AgInSe2 (Pmn21) by PET-OMat-S (machine-learned potential) -> isotropic shear modulus μ (Hill approximation) 12.20 GPa, VRH-averaged elastic modulus E 33.29 GPa, maximum phonon frequency at Γ (simulation cell) 221.6 1/cm, VRH Poisson's ratio 0.364, longitudinal sound velocity vl (polycrystalline) 3.255 km/s, speed of sound (shear waves, polycrystal) 1.505 km/s [lab value: AgInSe2 (I-42d): transverse speed of sound = 1.51 km/s (by ultrasonic resonance interference, on a polycrystal); AgInSe2 (tetragonal chalcopyrite, I-42d): longitudinal speed of sound = 3.296 km/s (ceramic, ultrasonic resonance interference)]